DFT results

We ran SevenNet-l3i5+D3(BJ) (machine-learned potential) on SbSc₃O₆ (R3, rhombohedral) and found that its lowest zone-centre optic mode frequency (negative when imaginary) is 89.53 cm^-1.
When Mo₂Re₂ZnAl (Cm, monoclinic) is calculated with PET-OMAD-S (machine-learned potential), the lowest zone-centre optic mode frequency (negative when imaginary) is 94.62 cm^-1.
We ran PET-MAD-S 1.6 (machine-learned potential) on BaNbO₃ (Pm-3m, cubic) (external pressure of 20 GPa) and found that its lowest zone-centre optic mode frequency (negative when imaginary) is 166.9 cm^-1.
When unstrained Si3N4 (P63/m) is measured, the electronic permittivity is 4. We ran DFT (PBEsol) on β-silicon nitride ((0001)-plane biaxial strain: +0.8%) and found that its lowest zone-centre optic mode frequency (negative when imaginary) is 179.3 cm^-1 and its mean electronic dielectric constant ε∞ is 4.326.